Simulation summary

Task: estimate the DFT-r2SCAN result for ε-FeSi (P213) (+2% biaxial strain parallel to (001)) (remark: without LO-TO splitting).
Answer: maximum zone-center phonon frequency (no LO-TO splitting) 476 cm-1
Experiment gives unstrained FeSi (cubic B20, P213) a highest zone-centre phonon of 436 cm⁻¹ (Raman scattering).

Task: estimate the SevenNet-0 (machine-learned potential) result for monoclinic ordered Sr0.5Ca0.5O2 (P2/c) (remark: without LO-TO splitting).
Answer: maximum zone-center phonon frequency (no LO-TO splitting) 865 cm-1

Task: estimate the DFT-r2SCAN result for HfPtS2Se2 (C2/m).
Answer: reciprocal of the direction-averaged inverse hole effective mass 0.320 m_0

Task: estimate the DFT-HSE06 result for trigonal TaV2N3 (P31m).
Answer: V/N 11 Å³ per atom

Task: estimate the DFT-r2SCAN result for ZnBeSi2As4 (I-4) (remark: doubtful).
Answer: electron effective mass 0.31 m_0

Task: estimate the DFT-r2SCAN result for trigonal La2CN2O2 (P-3m1).
Answer: formation enthalpy -2.3 eV atom⁻¹

Q: What does DFT-PBEsol give for rhombohedral SbRhF6 (R-3)?
A: The ε(0) is 12.

Q: What does PET-OMat-S (machine-learned potential) give for rhombohedral ordered SbIn0.5Ga0.5S3 (R3)?
A: The highest Γ-point phonon frequency of the simulation cell is 311.3 cm-1.

Q: What does DFT-PBEsol give for Mg2Cd2Se3S (P1)?
A: The formation enthalpy is -0.9 eV atom⁻¹.

Q: What does PET-MAD-S 1.6 (machine-learned potential) give for tetragonal TiZr2Ru (I4/mmm)?
A: The c44 is 59.64 GPa, the Poisson's ratio (Voigt–Reuss–Hill average) is 0.298, the polycrystalline longitudinal elastic wave velocity vl is 4.900 km s⁻¹, the polycrystalline transverse sound velocity is 2.626 km s⁻¹ and the Debye temperature from elastic constants is 327.3 K.

Q: What does HSE12s give for MgSc2C (R-3m) (on the lattice of MgSc2O)?
A: The computed energy gap is 0.0 eV.

Q: What does DFT (LDA) give for orthorhombic BSeCl (Amm2)?
A: The computed energy gap is 1.6 eV.

Q: What does DFT-PBEsol give for rhombohedral KTaF6 (R-3m)?
A: The electron effective mass is 6.09 m_0.

Task: estimate the HISS+SOC result for orthorhombic Ba3SiO (Imma).
Answer: computed energy gap 0.4 eV
Measurements on Ba3SiO (orthorhombic inverse perovskite, Pnma) find a band gap of 0.62 eV (ceramic, 300 K, diffuse reflectance).

Q: What does DFT-r2SCAN give for monoclinic K2CoF2Br2 (C2/m) (+2% biaxial strain parallel to (001))?
A: The V/N is 23 Å³ per atom.

Task: estimate the rev-vdW-DF2 result for monoclinic KNaYScTe4 (P2/m).
Answer: formation enthalpy -1.3 eV atom⁻¹

Q: What does optB88-vdW give for trigonal Mo4W5 (P-3m1)?
A: The V/N is 16 Å³ per atom.

Task: estimate the DFT-PBEsol result for MoPd3Zn2 (P4/mmm).
Answer: V/N 14 Å³ per atom

Q: What does optPBE-vdW give for cubic Zn6SnO8 (Fm-3m) (remark: without LO-TO splitting)?
A: The maximum zone-center phonon frequency (no LO-TO splitting) is 561 cm-1.

Task: estimate the SCAN result for Ti4WRu3 (I4/mmm).
Answer: V/N 15 Å³ per atom

Q: What does DFT (LDA) give for monoclinic Cu2HgTiSSe3 (Cm) (remark: doubtful: it includes the strain energy of another functional's geometry)?
A: The formation enthalpy is -0.5 eV atom⁻¹.

Q: What does BEEF-vdW give for rhombohedral Cs2SN2 (R-3m)?
A: The K0 is 13 GPa.

Q: What does r²SCAN+D3(BJ) give for CdI2-type HfS2 (P = 4 GPa)?
A: The V/N is 20 Å³ per atom.

Task: estimate the DFT-r2SCAN result for trigonal Pb5CdSe3Te3 (P3m1).
Answer: reciprocal of the direction-averaged inverse hole effective mass 0.212 m_0